Calculations on a sheet of SnGeBi4Te8 (+1.2% biaxial strain in its plane) with PBEsol yield a computed minimum direct band gap of 0.916 eV.

With PBEsol, we obtain for Mg2Zn2S3Se [P3m1] a computed minimum direct band gap of 1.821 eV.

With revTPSS, we obtain for Zn4SnSiO8 [#216] a computed minimum direct band gap of 1.492 eV.

With PBE+D3, we obtain for GaBNP [#156] (at the lattice parameters of AlBNP) a computed minimum direct band gap of 0.656 eV.

With LDA, we obtain for CdZn5O6 [#8] a computed minimum direct band gap of 0.573 eV.

With HSE06@PBE, we obtain for InAlO3 [#161] (-1% (0001) biaxial strain) a computed minimum direct band gap of 3.901 eV.

Calculations on HgZn3SeTe3 [#156] (at a pressure of 3 GPa) with HSE03 yield a computed minimum direct band gap of 0.658 eV.

Calculations on Ba2ScTaO6 [#25] (-3% (010) biaxial strain) with PBEsol (remark: doubtful) yield a computed minimum direct band gap of 1.113 eV. Measurements on unstrained Ba2ScTaO6 (Fm-3m) find a band gap of 4.66 eV (powder, diffuse reflectance).

Calculations on HfMoO5 [#6] with PBE0@PBE yield a computed minimum direct band gap of 3.269 eV.

With HSE06, we obtain for a 2D sheet of MoSSe (uniaxially strained by +3.6% along a shortest lattice vector) a computed minimum direct band gap of 1.854 eV.

Calculations on Li2PdO2 [#71] (uniaxially strained by -0.75% along [010]) with PBE0@PBE yield a computed minimum direct band gap of 4.516 eV.

Calculations on LaYAl2O6 [I-42m] (-3% biaxial strain in the (001) plane) with PBE yield a computed minimum direct band gap of 3.350 eV.

Calculations on GeSiO4 [#65] with HSE06@PBE yield a computed minimum direct band gap of 5.044 eV.

Calculations on a 2D sheet of GST-124 (GeSb2Te4) with HSE06@PBE yield a computed minimum direct band gap of 0.891 eV.

With LDA, we obtain for Te2MoO9 [#65] a computed minimum direct band gap of 1.651 eV.

With GW (G0W0 from PBE), we obtain for rock-salt aluminium nitride (+1.6% biaxial (111) strain at constant perpendicular cell length) a computed minimum direct band gap of 6.633 eV. When AlN (F-43m) is measured, the smallest direct gap is 5.93 eV (film, spectroscopic ellipsometry).

With revPBE, we obtain for InGaAl2Sb4 [#25] a computed minimum direct band gap of 0.261 eV.

Calculations on InGaO3 [Cm] (-2.4% biaxial strain in the (010) plane) with r2SCAN yield a computed minimum direct band gap of 2.227 eV. Measurements on unstrained InGaO3 (β-Ga2O3 type, C2/m) find a band gap of 3.3 eV (approximate).

With PBE+D3(BJ), we obtain for HfPtS2Se2 [#6] a computed minimum direct band gap of 0.723 eV.

Calculations on PbHgSeTe [#186] with HSE06 yield a computed minimum direct band gap of 1.031 eV.

Calculations on chalcopyrite cadmium silicon diarsenide with PBE+D3(BJ) yield a computed minimum direct band gap of 0.578 eV. As measured, it has a band gap of 1.6 eV.

With GW (G0W0 from PBE), we obtain for shandite Co3InSnS2 (+3% (11-20) biaxial strain) a computed minimum direct band gap of 0.560 eV.

Calculations on wurtzite copper monochloride [#186] with PBE+D3(BJ) yield a computed minimum direct band gap of 0.647 eV. Experiment gives CuCl (F-43m) a band gap of 3.4 eV (direct).

With HSE06@PBE, we obtain for GeF2 [P212121] (-1% biaxial strain in the (100) plane) a computed minimum direct band gap of 5.605 eV.

Calculations on a sheet of SnS2 with LDA yield a computed minimum direct band gap of 1.706 eV.

With GLLB-SC, we obtain for gallium mononitride (GaN) [#42] a computed minimum direct band gap of 2.662 eV. Experimentally, GaN (2H, P63mc) has a band gap of 3.4 eV.

Calculations on Mo2SeTe3 [#156] with r2SCAN yield a computed minimum direct band gap of 0.752 eV.

With HSE06@PBE, we obtain for Mg5ZnO6 [#10] (-3.6% uniaxial deformation along [001], cell otherwise fixed) a computed minimum direct band gap of 5.643 eV.

Calculations on B3Sb2As [#44] (+1.5% biaxial (001) strain at constant perpendicular cell length) with TASK yield a computed minimum direct band gap of 1.655 eV.

With r2SCAN, we obtain for kesterite-type copper zinc tin sulphide a computed minimum direct band gap of 0.506 eV.

Calculations on sodium orthostannate (Na4SnO4) [#2] (uniaxially strained by +1% along [001]) with PBE0@PBE yield a computed minimum direct band gap of 4.374 eV.

With GW (G0W0 from PBE), we obtain for H2CdSnO4 [#6] a computed minimum direct band gap of 2.630 eV.